{"formula": "scandium indium oxide (Sc₃InO₆)", "sg": "R3, rhombohedral", "xc": "HSE06", "calculated direct gap E_g,dir [eV]": 5.632, "50th-percentile optical transition energy [eV]": 9.475}
{"formula": "tungsten aluminum molybdenum carbide (WAl₂Mo₂C₅)", "sg": "R3m, rhombohedral", "xc": "r2SCAN", "density of states within about 0.2 eV of the Fermi energy [states/eV per atom]": 0.356}
{"formula": "platinum niobium selenide (PtNb₂Se₆)", "sg": "C2/m, monoclinic", "case": "under an applied pressure of 1 GPa", "xc": "LDA", "density of states within about 0.2 eV of the Fermi energy [states/eV per atom]": 0.204}
{"formula": "C₃₂H₂₂O₂", "sg": "P2₁/c, monoclinic", "experiment": "volume = 9.72 Å³/atom (93 K, diffraction)", "xc": "rVV10", "remark": "doubtful: the cell isn't fully relaxed", "mean atomic volume [Å^3/atom]": 9.4}
{"formula": "Co-Ti-Cu compound Co₂TiCu₂", "sg": "R-3m, rhombohedral", "xc": "PBEsol", "density of states within about 0.2 eV of the Fermi energy [states/eV per atom]": 0.976, "spin polarization near the Fermi level [%]": -6.13, "largest local magnetic moment (spin contribution) [Bohr magnetons]": 0.161}
{"formula": "Ga₄Co₄Fe₄NbTa₃", "sg": "P-43m, cubic", "xc": "BEEF-vdW", "net magnetic moment μ [Bohr magnetons per atom]": 0.25}
{"formula": "CrOBrCl3", "sg": "P1", "xc": "r²SCAN+rVV10", "mass density [g/cm3]": 3.313, "mean nearest-neighbor separation [angstrom]": 2.031, "unit cell dimension a [angstrom]": 6.060, "b-axis length [angstrom]": 6.267, "c [angstrom]": 7.680, "Cr-site bond distance averaged over the first neighbor shell [angstrom]": 1.585}
{"formula": "Co4AuSn5", "sg": "P4/mmm", "xc": "PBEsol", "mean atomic volume [Å^3/atom]": 16.3}
{"formula": "Al₄CdSb₄Se", "sg": "R3m, rhombohedral", "xc": "PBEsol", "directional harmonic mean hole mass ⟨1/m_h*⟩⁻¹ [m_0]": 0.186}
{"formula": "Hg₂Pb₂STe₃", "sg": "P3m1, trigonal", "xc": "TM", "formation enthalpy [eV atom⁻¹]": -0.07}
{"formula": "scandium silver indium sulfide (ScAg₂InS₄)", "sg": "P2/m, monoclinic", "xc": "r2SCAN", "average distance from the In site to its 6 nearest neighbors [angstrom]": 2.625}
{"formula": "NiAs-type BaO", "experiment": "BaO (Fm-3m): band gap = 3.9 eV", "xc": "GW (G₀W₀@PBEsol)", "calculated band gap [eV]": 3.71}